When CoCu₄Al₇ intermetallic (Cmm2) is calculated with DFT (PBEsol), the cell volume per atom is 13.9 Å3/atom.

We ran DFT-LDA on NaHg₂GaSe₃S (Cm) (remark: doubtful: it includes the strain energy of another functional's geometry) and found that its formation energy per atom is -0.56 eV atom⁻¹.

When GeSi3O8 (Cmmm) is calculated with DFT (PBEsol), the wavenumber of the lowest-lying optical phonon at the Brillouin zone centre (negative if imaginary) is 200.4 cm^-1, the mean clamped-ion dielectric constant is 3.670 and the direction-averaged n(0) is 1.916.

When ordered K₀.₅Na₀.₅Sr₀.₅Ca₀.₅Cl₃ (R3) is calculated with PBEsol+D3(BJ), the conduction-band effective mass is 0.43 m0.

We ran HSE06 hybrid DFT on Ru4Si3Ge (R3) (-1.2% uniaxial strain along [1-100]) and found that its lattice parameter c is 8.266 Å, its calculated density is 8.906 g cm⁻³, its mean distance to the closest neighbouring atom is 2.377 Å, its shortest center-to-vertex distance in the Ge coordination polyhedron is 2.410 Å, its first-shell Ge bond distance (max.) is 2.963 Å and its average lateral strain is 0.327 %.

We ran DFT (PBEsol) on pre-perovskite PTO (I4/m) (at 15 GPa) and found that its cell volume per atom is 12.3 Å3/atom. Experiment gives PbTiO3 (I4/m) at ambient pressure a volume of 14.65 Å³/atom (293 K, diffraction).

When the chromium nickel silicide CrNiSi (Pnma) (spins parallel) is calculated with HSE06 hybrid DFT, the calculated band gap Eg is 0.00 eV.

When the tantalum platinum selenide TaPt₃Se₈ (C2/m) (at 6 GPa) is calculated with rVV10, the DOS within ~0.4 eV of EF is 0.368 states/eV per atom.

When BaLaNO (R3m) (-2.4% biaxial strain in the (0001) plane) is calculated with HSE06 hybrid DFT, the calculated min. direct gap is 1.759 eV and the hole effective mass mh* harmonically averaged over directions is 0.977 m0.

We ran evGW@r²SCAN on barium hexafluorostannate (Fm-3m) and found that its calculated band gap Eg is 11.87 eV.

When ordered MgHf₀.₅Zr₀.₅N₂ (P2/m) (+1% biaxial strain in the (001) plane) is calculated with DFT (PBEsol), the cell volume per atom is 11.4 Å3/atom.

We ran DFT (PBEsol) on the indium chromium nickel selenide InCr₄NiSe₈ (F-43m) (+0.75% uniaxial strain along [001]) (remark: doubtful) and found that its DOS within ~0.4 eV of EF is 0.412 states/eV per atom, its electron spin polarization in an energy window around EF is 67.83 %, its max. atomic spin moment ms is 2.842 Bohr magnetons, its ΔE vs. the undeformed cell is 0.228 meV/atom and its applied uniaxial stress (σ > 0 for tension) is 0.482 GPa.